CdCl2-type CoCl2 (R-3m), on the r2SCAN+U+rVV10 structure
functional: PBEsol with its own U and V
μ_spin(Co): 2.68 μ_B
measured: ordered moment = 3.1 μB (rhombohedral, for Co, neutron diffraction)

potassium chloride (KCl)
functional: rVV10
longitudinal sound velocity: 4.18 km/s
shear-wave speed: 2.30 km/s
Θ_D: 233 K
measured: longitudinal speed of sound = 3.945 km/s (rock salt, 295 K, Hill average from single-crystal elastic constants, ultrasonic pulse), transverse speed of sound = 2.183 km/s (rock salt, single crystal, 297 K, Hill average of single-crystal elastic constants, resonance), Debye temperature = 230 K (low-temperature value)

bismuth tantalate (BiTaO4) (Pnna, no. 52), on the r2SCAN structure
functional: an optimally tuned hybrid with spin-orbit coupling
calculated smallest direct gap: 4.58 eV
measured: BiTaO4 (P-1): band gap = 2.77 eV (powder, UV-visible diffuse reflectance)

Ba2ZnV2O8 (P21/c, no. 14)
functional: vdW-DF-cx
mean atomic volume: 14.9 Å3/atom
measured: volume = 15.12 Å³/atom (diffraction)

thorianite (thorium dioxide), on the r2SCAN structure
functional: r2SCANh
calculated E_gap: 5.81 eV
measured: band gap = 5.4 eV (fluorite (cubic), single crystal, spectroscopic ellipsometry)

strontium azide (Sr(N3)2) (Fddd, no. 70)
functional: hybrid DFT (HSE06)
high-frequency dielectric constant: 2.75

α-Mg3Bi2 (P-3m1)
functional: r2SCAN0
calculated smallest direct gap: 1.25 eV

PrNi5 (P6/mmm, no. 191)
functional: r2SCAN+D4
remark: 4f moments left out
net spin moment: 0.30 Bohr magnetons per atom

strontium magnesium fluoride (SrMgF4) (P21, no. 4)
functional: B3LYP
formation energy: -4.05 eV/atom

tetragonal TiRh
functional: AM05
mean atomic volume: 14.4 Å3/atom
measured: volume = 14.95 Å³/atom (diffraction)

La4Cu6MnS10 (P-1)
functional: BEEF-vdW
μ_spin(Mn): 4.26 μ_B

Co3Al2Si3O12 (Ia-3d, no. 230)
functional: revPBE
μ_spin(Co): 2.57 μ_B